Simulation summary

PET-MAD-S 1.6+D3(BJ) (machine-learned potential) run on InGa5N6 [P31m], +2% biaxial strain in the (10-10) plane finished: volume = 12.2 Å³/atom
PET-OMAD-S (machine-learned potential) run on Ti₃Bi [P6₃/mmc], (0001) biaxial strain, ε = -1% finished: energy relative to the unstrained cell = 2.160 meV/atom, mean in-plane stress, positive in tension = -1.726 GPa
rVV10 run on 2H-niobium(IV) sulfide finished: bulk modulus = 52 GPa; vs measured: NbS2 (phase not stated): bulk modulus = 57 GPa
r²SCAN+rVV10 run on MoReS₂Te₂ [Pm] finished: calculated band gap = 0.00 eV
PBE+D3 run on SrCuSb [F4̄3m] finished: calculated band gap = 0.00 eV
PBEsol run on VWN2 [P-6m2] finished: volume = 9.3 Å³/atom
AM05 run on W₂MoN₃ [P3m1], (0001) biaxial strain, ε = -1% finished: density of states within about 0.4 eV of the Fermi level = 0.645 states/eV per atom, mean in-plane stress, positive in tension = -4.745 GPa
PBE run on CoP3 [Im-3], +1.5% biaxial strain in the (111) plane finished: volume = 14.7 Å³/atom; vs measured: unstrained CoP3 (Im-3): volume = 14.33 Å³/atom (diffraction)
r²SCAN+D3(BJ)-ATM run on Sn₃ZnO₄ [Pmm2], 45% unlike-species pairs, Pmm2 ordering finished: volume = 17.2 Å³/atom
WC run on TiSiC₂ [P3m1], uniaxial [11̄00] strain of -2.4% (remark: doubtful: it includes the strain energy of another functional's geometry) finished: energy relative to the unstrained cell = 2.645 meV/atom
PBEsol run on La₂PbS₄ [I4̄2d], (110) biaxial strain, ε = -0.8% finished: strain normal to the (110) plane = 0.830 %
PBEsol run on CdBe3SSe3 [R3m] (remark: without LO-TO splitting) finished: top optical phonon = 536 cm-1
MACE-MPA-0 (machine-learned potential) run on HfSnO₄ [Pmmn], external pressure of 8 GPa finished: volume = 10.9 Å³/atom
MACE-MPA-0 (machine-learned potential) run on Pb₂SnTiO₆ [P4/mmm] finished: volume = 13.2 Å³/atom
PBE run on In5GaAlN7 [R3m], -2.4% biaxial strain in the (0001) plane finished: strain normal to the (0001) plane = 1.370 %
LDA run on WSTe [P6̄m2], under biaxial strain of +2.4% in the (0001) plane, other dimensions fixed finished: calculated band gap = 0.00 eV
PBE run on Cs₂InBiBrCl₅ [I4mm] finished: lattice constant a = 8.126 Å, lattice constant c = 11.84 Å, density = 3.596 g/cm³, mean distance to the nearest neighbour = 2.986 Å
PET-OMat-S (machine-learned potential) run on CaCu5-type LaCo₅, (112̄0) biaxial strain, ε = -0.8% finished: energy relative to the unstrained cell = 0.767 meV/atom, mean in-plane stress, positive in tension = -1.144 GPa
r2SCAN run on full-Heusler Co₂FeSi finished: lowest optical phonon at the zone centre (negative if imaginary) = 262.9 cm⁻¹
r2SCAN run on Hg2GaAlO4 [P-3m1] (remark: doubtful: it includes the strain energy of another functional's geometry) finished: energy of formation = -1.66 eV/atom
PBEsol run on TaCr₂CN₂ [Amm2] finished: density of states within about 0.2 eV of the Fermi level = 0.421 states/eV per atom, spin polarisation near the Fermi level = 29.40 %, largest spin moment on one atom = 0.363 μB
PBE run on Ti3Ta5C4 [P3m1], -1% biaxial strain in the (0001) plane finished: density of states within about 0.4 eV of the Fermi level = 0.632 states/eV per atom, energy relative to the unstrained cell = 4.276 meV/atom, mean in-plane stress, positive in tension = -4.831 GPa
PBE run on aluminium antimonide finished: shear modulus (Hill average) = 29.22 GPa, Young's modulus (Hill average) = 73.09 GPa, elastic constant C11 = 76.51 GPa, elastic constant C12 = 35.12 GPa, elastic constant C44 = 36.81 GPa; vs measured: shear modulus = 31.9 GPa, Young's modulus = 79.4 GPa (zincblende, isotropic polycrystal average), C11 = 87.69 GPa (zinc blende, 300 K), C12 = 43.41 GPa (single crystal, 298 K), C44 = 41.6 GPa (cubic ZnS structure)
PET-MAD-S 1.6 (machine-learned potential) run on Y₆ZnGaC₂ [Fm3̄m] (remark: without LO-TO splitting) finished: top optical phonon = 519 cm-1